Calculated properties

- CrVS4 [P-6m2], -0.75% biaxial strain in the (0001) plane: rev-vdW-DF2 magnetic moment 0.07 μB/atom
- Zn2Co3O8 [#186], ε_biax = +1% in the (0001) plane, all other strains zero: DFT-PBEsol magnetic moment 0.23 μB/atom
- Cd2Pt2MnCr [#160]: DFT-PBE (remark: not the ground state) magnetic moment 1.42 μB/atom
- CoPtRuMn [#99], same cell size and shape as MnFePtCo: DFT (LDA) magnetic moment 1.33 μB/atom
- SrRuO3 [I4/mcm], +0.8% biaxial strain in the (001) plane: DFT-PBEsol magnetic moment 0.32 μB/atom [lab value: unstrained SrRuO3 (orthorhombic distorted perovskite (GdFeO3 type), Pnma): saturation moment per atom = 0.28 μB (high-field magnetization)]
- Ni6Sr2BaO12 [#174]: DFT-r2SCAN magnetic moment 0.29 μB/atom
- TiNi4SiO8 [#216], +1.6% [001] uniaxial strain, lateral dimensions fixed: DFT-PBEsol magnetic moment 0.57 μB/atom
- NiF2 [R-3m], at 3 GPa: rev-vdW-DF2 magnetic moment 0.67 μB/atom
- NiCo3Fe4 [#65], +1.5% [010] uniaxial strain: DFT-PBEsol magnetic moment 2.15 μB/atom
- NdYLu2O6 [R32]: DFT-PBEsol magnetic moment 0.30 μB/atom
- Co2Y2O3S3 [#115]: rSCAN magnetic moment 0.20 μB/atom
- VScNaO4 [#26]: DFT-r2SCAN magnetic moment 0.14 μB/atom